Computed values

As measured, unstrained SiO2 (P41212) has a highest zone-centre phonon of 1196 cm⁻¹ (powder, infrared spectroscopy). MACE-MPA-0+D3(BJ) (machine-learned potential) predicts that α-cristobalite silicon(IV) oxide (space group #92) (applied [110]–[001] shear of +2.25%) (remark: without LO-TO splitting) has a highest-frequency Γ mode without LO–TO splitting of 1146 cm^-1.
rigid-ion Morse (force field) predicts that TiSiO4 (titanium orthosilicate) (space group #187) (+2% [1-100] uniaxial strain) has an atomic volume of 20.1 Å3/atom.
LDA gives SnGeSi2O8 (space group #10) ((001)-plane biaxial strain: +1.5%) an electron effective mass m* of 0.30 m_0.
PBE+D3(BJ) predicts that the indium gallium aluminum selenide InGaAl2Se6 (space group #164) ((10-10) plane strained biaxially by +3%, remaining dimensions unchanged) has a calculated energy gap of 0.00 eV.